Computed values

Q: What does HSE06 give for LiCd2InSe4 (I-42m) (+1.5% biaxial strain in the (001) plane)?
A: The cell parameter a is 6.170 Å, the c lattice constant is 11.76 Å, the crystallographic density D_x is 4.914 g/cm³, the ⟨d_NN⟩ is 2.611 Å, the shortest bond length from Li to its first coordination sphere is 2.590 Å and the longest Li bond length in the first coordination shell is 2.590 Å.

Task: estimate the PBEsol result for bct Sn (I4/mmm).
Answer: cell parameter a 3.905 Å, c lattice constant 3.416 Å, crystallographic density D_x 7.569 g/cm³, ⟨d_NN⟩ 3.247 Å and shortest Sn–X distance (X any atom) 3.247 Å
In the lab, Sn (I4/mmm) shows a = 3.182, c = 5.831 Å (diffraction). In the lab, Sn (white tin, I41/amd) shows a density of 7.3 g/cm³ (293 K).

Q: What does r²SCAN give for hexagonal La2O2S (P-3m1) (-3% uniaxial strain along [1-100])?
A: The cell parameter a is 3.975 Å, the c lattice constant is 7.015 Å, the crystallographic density D_x is 5.797 g/cm³, the ⟨d_NN⟩ is 2.512 Å, the shortest bond length from La to its first coordination sphere is 2.388 Å and the longest La bond length in the first coordination shell is 2.435 Å.
Measurements on unstrained La2O2S (P-3m1) find a density of 5.77 g/cm³. Measurements on unstrained La2O2S (hexagonal, P-3m1) find a = 4.045 Å.

Q: What does PBEsol give for Co3Ag2Cu2 (Cm) (at 10 GPa)?
A: The cell parameter a is 11.00 Å, the lattice constant b is 2.573 Å, the c lattice constant is 6.247 Å, the crystallographic density D_x is 10.37 g/cm³, the ⟨d_NN⟩ is 2.454 Å and the shortest bond length from Cu to its first coordination sphere is 2.405 Å.

Q: What does r²SCAN give for NiRu₅W₂ (Amm2)?
A: The cell parameter a is 4.299 Å, the lattice constant b is 5.442 Å, the c lattice constant is 9.353 Å, the crystallographic density D_x is 14.14 g/cm³, the ⟨d_NN⟩ is 2.649 Å and the shortest bond length from Ni to its first coordination sphere is 2.629 Å.

Task: estimate the r²SCAN result for NiPdGe₂ (P2₁/m) (-1.2% uniaxial strain along [001]).
Answer: cell parameter a 5.560 Å, lattice constant b 3.536 Å, c lattice constant 5.978 Å, crystallographic density D_x 8.771 g/cm³, ⟨d_NN⟩ 2.390 Å and shortest bond length from Pd to its first coordination sphere 2.496 Å

Q: What does r²SCAN give for HfZrTi2Nb4Ge4 (Amm2) (-1% uniaxial strain along [100])?
A: The cell parameter a is 5.336 Å, the lattice constant b is 5.404 Å, the c lattice constant is 14.65 Å, the crystallographic density D_x is 8.077 g/cm³, the ⟨d_NN⟩ is 2.691 Å and the shortest bond length from Ge to its first coordination sphere is 2.685 Å.

Q: What does r²SCAN give for Ag₃CrTe₄ (P4̄3m)?
A: The cell parameter a is 6.451 Å, the crystallographic density D_x is 5.481 g/cm³ and the ⟨d_NN⟩ is 2.668 Å.

Task: estimate the r²SCAN result for MoCrAs₂ (Pmc2₁).
Answer: cell parameter a 3.309 Å, lattice constant b 6.240 Å, c lattice constant 5.844 Å, crystallographic density D_x 8.197 g/cm³, ⟨d_NN⟩ 2.450 Å and shortest bond length from Cr to its first coordination sphere 2.412 Å

Q: What does HSE06 give for Ga₃Al₂N₃As₂ (C2) (+1.5% biaxial strain in the (001) plane)?
A: The cell parameter a is 10.95 Å, the lattice constant b is 4.981 Å, the c lattice constant is 7.678 Å, the crystallographic density D_x is 5.066 g/cm³, the ⟨d_NN⟩ is 2.056 Å and the shortest bond length from Ga to its first coordination sphere is 2.016 Å.

Task: estimate the PBEsol result for Ga₂Mn₂Si (P3̄m1) (no spin).
Answer: cell parameter a 3.973 Å, c lattice constant 4.958 Å, crystallographic density D_x 6.795 g/cm³ and ⟨d_NN⟩ 2.390 Å

Q: What does PBEsol give for InFe₄Ti (F4̄3m) (remark: doubtful)?
A: The cell parameter a is 6.743 Å, the crystallographic density D_x is 8.366 g/cm³, the ⟨d_NN⟩ is 2.520 Å, the shortest bond length from In to its first coordination sphere is 2.795 Å and the longest In bond length in the first coordination shell is 2.920 Å.

Task: estimate the HSE06 result for NiPt₂Zr₃Ge₃ (P3m1) (-0.5% biaxial strain in the (11-20) plane).
Answer: cell parameter a 4.273 Å, c lattice constant 10.44 Å, crystallographic density D_x 9.424 g/cm³, ⟨d_NN⟩ 2.573 Å, shortest bond length from Pt to its first coordination sphere 2.621 Å and longest Pt bond length in the first coordination shell 2.672 Å

Q: What does PBEsol give for Au₂V (Cmcm) (+1.2% biaxial strain in the (010) plane)?
A: The cell parameter a is 8.518 Å, the lattice constant b is 4.743 Å, the c lattice constant is 4.836 Å, the crystallographic density D_x is 15.13 g/cm³, the ⟨d_NN⟩ is 2.744 Å and the shortest bond length from Au to its first coordination sphere is 2.744 Å.
When Au2V (Cmcm) is measured, a = 8.482, b = 4.81, c = 4.684 Å (diffraction, on the paper's own axes).

Task: estimate the r²SCAN result for Al₄Ni₂PtIr (I4mm) (-1.5% uniaxial strain along [110]).
Answer: cell parameter a 4.045 Å, c lattice constant 12.67 Å, crystallographic density D_x 9.815 g/cm³, ⟨d_NN⟩ 2.534 Å, shortest bond length from Ir to its first coordination sphere 2.532 Å and longest Ir bond length in the first coordination shell 3.186 Å

Task: estimate the HSE06 result for B₂AsP (P4̄m2).
Answer: cell parameter a 3.283 Å, c lattice constant 13.95 Å, crystallographic density D_x 4.225 g/cm³ and ⟨d_NN⟩ 2.004 Å

Task: estimate the HSE06 result for NaCaLuH6 (P-6) (+1.6% biaxial strain in the (11-20) plane).
Answer: cell parameter a 5.829 Å, c lattice constant 3.460 Å, crystallographic density D_x 4.029 g/cm³, ⟨d_NN⟩ 2.201 Å, shortest bond length from H to its first coordination sphere 2.164 Å and longest H bond length in the first coordination shell 2.639 Å

Task: estimate the HSE06 result for CsBrCl₂ (P6₃/mmc) (+3% biaxial strain in the (0001) plane).
Answer: cell parameter a 5.880 Å, c lattice constant 14.25 Å, crystallographic density D_x 2.207 g/cm³, ⟨d_NN⟩ 2.689 Å, shortest bond length from Br to its first coordination sphere 2.388 Å and longest Br bond length in the first coordination shell 2.388 Å

Q: What does r²SCAN give for NaScTe2 (R-3m)?
A: The cell parameter a is 4.235 Å, the c lattice constant is 22.36 Å, the crystallographic density D_x is 4.635 g/cm³ and the ⟨d_NN⟩ is 3.015 Å.

Task: estimate the r²SCAN result for Ga₂Ag₂MgSr (P3̄m1).
Answer: cell parameter a 4.524 Å, c lattice constant 7.418 Å, crystallographic density D_x 5.899 g/cm³ and ⟨d_NN⟩ 2.801 Å

Q: What does PBEsol give for Pd₃Pt₂CoMn₂ (Amm2) (at 5 GPa)?
A: The cell parameter a is 3.768 Å, the lattice constant b is 7.646 Å, the c lattice constant is 7.515 Å, the crystallographic density D_x is 13.47 g/cm³, the ⟨d_NN⟩ is 2.619 Å and the shortest bond length from Pd to its first coordination sphere is 2.599 Å.

Task: estimate the r²SCAN result for Fe₂Zr₂GeSb (I4̄2d) (spins ferromagnetic).
Answer: cell parameter a 6.105 Å, c lattice constant 12.16 Å, crystallographic density D_x 7.156 g/cm³ and ⟨d_NN⟩ 2.606 Å

Q: What does r2SCAN+D3(BJ) give for C₁₆H₈Br₈GaS₄Se₈ (C2/c)?
A: The cell parameter a is 38.40 Å, the lattice constant b is 7.151 Å, the c lattice constant is 13.04 Å, the crystallographic density D_x is 3.283 g/cm³, the ⟨d_NN⟩ is 1.565 Å and the ∠(a, c) of the conventional cell is 109.4 deg.
As measured, it has a = 38.506, b = 7.214, c = 13.084 Å (293 K, X-ray diffraction, on the paper's own axes).

Q: What does r2SCAN+D3(BJ) give for Sn₃TiS₈ (P3m1)?
A: The cell parameter a is 3.603 Å, the c lattice constant is 23.64 Å, the crystallographic density D_x is 4.127 g/cm³ and the ⟨d_NN⟩ is 2.531 Å.